DFT results

GGA-PBEsol predicts that rock-salt BaO (space group Fm-3m) has a volume of 21 Å³ per atom. WC predicts that NiCu (space group Cmmm) (at 12 GPa) has a volume of 10 Å³ per atom. GGA-PBE predicts that Li6Hf2O7 (space group C2/c) (biaxially strained by -3% in the (001) plane) has a volume of 10 Å³ per atom. PET-OMAD-S (machine-learned potential) gives InAl2Sb3 (space group P1) (uniaxial [001] strain of +4.5%) a volume of 31 Å³ per atom. GGA-PBE predicts that HfN (space group P63mc) has a volume of 15 Å³ per atom. Measurements on HfN (Fm-3m) find a volume of 11.53 Å³/atom (diffraction). PW91 predicts that Tl3Al (space group P-6m2) (at 1 GPa) has a volume of 27 Å³ per atom. Stillinger-Weber (force field) predicts that Cd4S3Se (space group R3m) (-1% biaxial strain in the (0001) plane) has a volume of 25 Å³ per atom. PET-OMAD-S (machine-learned potential) gives Ga2AlBAs4 (space group P3m1) (-1.5% uniaxial strain along [1-100]) a volume of 20 Å³ per atom. GGA-PBE predicts that GaAl4P3As2 (space group Imm2) (+2% biaxial strain in the (001) plane) has a volume of 22 Å³ per atom. SevenNet-l3i5 (machine-learned potential) gives Mn6ZnGeC2 (space group P4/mmm) a volume of 11 Å³ per atom. GGA-PBE gives PdCuSn2 (space group P3m1) a volume of 20 Å³ per atom. GGA-PBEsol gives TaRuS4 (space group P21/c) (at 5 GPa) a volume of 16 Å³ per atom. GGA-PBEsol predicts that LaSO (space group Cmce) (+0.75% uniaxial strain along [100]) has a volume of 19 Å³ per atom. In experiments on unstrained LaSO (Cmce), the volume is 19.43 Å³/atom (diffraction). PBEsol+U predicts that HfZr2TiSe8 (space group P-4m2) has a volume of 23 Å³ per atom. PET-MAD-S 1.6+D3(BJ) (machine-learned potential) predicts that ZrTiO4 (space group Cmmm) (uniaxial [001] strain of -0.75%) has a volume of 12 Å³ per atom. GGA-PBEsol predicts that BaSrNiSbO6 (space group F-43m) has a volume of 12 Å³ per atom. GFN1-xTB (tight binding) gives Si5Ge3 (space group P-43m) (at 2 GPa) a volume of 22 Å³ per atom. PBE+SOC gives CaTiO3 (space group Pm-3m) a volume of 12 Å³ per atom. When CaTiO3 (Pnma) is measured, the volume is 11.17 Å³/atom (diffraction). GGA-PBE predicts that ZrSi2O6 (space group C222) (at 3 GPa) has a volume of 17 Å³ per atom. r2SCAN meta-GGA gives vacancy-ordered double perovskite Rb2SnCl6 (space group Fm-3m) (-1.5% uniaxial strain along [110]) a volume of 29 Å³ per atom. Experiment gives unstrained Rb2SnCl6 (Fm-3m) a volume of 28.94 Å³/atom (diffraction). PBE+D3(BJ) predicts that BiVS4 (space group P-6m2) (collinear AFM, moments changing sign from one (0001) plane to the next) has a volume of 20 Å³ per atom. GGA-PBEsol predicts that RuTiS4 (space group Cmmm) has a volume of 18 Å³ per atom. SevenNet-0+D3(BJ) (machine-learned potential) predicts that SbSI (space group Pnma) has a volume of 29 Å³ per atom. Experimentally, it has a volume of 29.73 Å³/atom (diffraction). r2SCAN meta-GGA predicts that CdBeSSe (space group P3m1) has a volume of 21 Å³ per atom.